According to DFT-r2SCAN, Ge5 Rh10 Si1 in Pm has a cell volume per atom of 14.1 Å^3/atom. At the MACE-MPA-0 (machine-learned potential) level, double perovskite barium iron molybdenum oxide (biaxially strained by -0.8% in the (110) plane) shows a cell volume per atom of 13.7 Å^3/atom. In the lab, unstrained Ba2FeMoO6 (Fm-3m) shows a volume of 13.13 Å³/atom (diffraction). At the PET-OMat-S (machine-learned potential) level, Sr12Si3GeO4 in Pm (+3% uniaxial strain along [001]) shows a cell volume per atom of 26.6 Å^3/atom. At the DFT-r2SCAN level, lithium antimony hexafluoride in Fm-3m shows a cell volume per atom of 14.6 Å^3/atom. According to DFT-r2SCAN, In2Au2Sn intermetallic in P3m1 has a cell volume per atom of 24.4 Å^3/atom. At the DFT-PBEsol level, NbPt3 in I4/mmm shows a cell volume per atom of 15.3 Å^3/atom. As measured, NbPt3 (P21/m) has a volume of 15.35 Å³/atom (diffraction). According to r2SCAN+D3(BJ), C3 Se8 in P-1 (1.5 GPa) has a cell volume per atom of 21.9 Å^3/atom. According to DFT-r2SCAN, RhSn2 in I4/mcm (-2% biaxial strain in the (110) plane) has a cell volume per atom of 19.3 Å^3/atom. When unstrained RhSn2 (I4/mcm) is measured, the volume is 19.37 Å³/atom (diffraction). At the DFT (LDA) level, germanium(II) selenide in P63/mmc shows a cell volume per atom of 21.2 Å^3/atom. As measured, GeSe (Pnma) has a volume of 22.91 Å³/atom (diffraction). According to HSE12, Sn6SiGe3 in Imm2 has a cell volume per atom of 29.4 Å^3/atom. At the DFT-r2SCAN level, Ag2 Al2 S3 Se1 in C2 shows a cell volume per atom of 22.0 Å^3/atom. According to DFT-r2SCAN, YSn2 intermetallic in Cmcm has a cell volume per atom of 26.4 Å^3/atom. At the r2SCAN+D3(BJ) level, Sb1 Se2 in C2/m (biaxially strained by +1% in the (001) plane) shows a cell volume per atom of 28.7 Å^3/atom. At the r2SCAN+rVV10 level, Mo1 S4 Se4 V3 in P3m1 (remark: doubtful) shows a cell volume per atom of 19.3 Å^3/atom. At the DFT (LDA) level, CeAu2Ga2 intermetallic in I4/mmm shows a cell volume per atom of 19.3 Å^3/atom. At the rev-vdW-DF2 level, Ge1 O2 Sn1 in Pc (biaxially strained by +1% in the (010) plane) shows a cell volume per atom of 18.1 Å^3/atom. At the HSEsol level, Ni7SnAl4 in P-3m1 shows a cell volume per atom of 11.9 Å^3/atom. According to PET-OMat-S (machine-learned potential), Ca4 Ir2 N4 Pt1 Ru1 in Fmmm has a cell volume per atom of 16.8 Å^3/atom. At the MACE-MPA-0 (machine-learned potential) level, the strontium ruthenium selenide Sr2RuSe4 in I4/mmm shows a cell volume per atom of 26.9 Å^3/atom. According to CHGNet 0.3.0 (machine-learned potential), the magnesium cobalt fluoride MgCo2F6 in P-31m (remark: doubtful: it relaxed to a cell whose proportions differ from the given one's by over 8%) has a cell volume per atom of 11.7 Å^3/atom. According to DFT-HSE06, Hf5SnN8 in F-43m has a cell volume per atom of 13.2 Å^3/atom. According to DFT-r2SCAN, S5 Te1 Tl4 in I4/m has a cell volume per atom of 25.5 Å^3/atom. At the DFT-r2SCAN level, V2CrTi intermetallic in P4/mmm shows a cell volume per atom of 13.5 Å^3/atom. According to DFT-r2SCAN, W6NiGa in Pm-3 (+1.2% biaxial strain in the (110) plane) has a cell volume per atom of 15.2 Å^3/atom.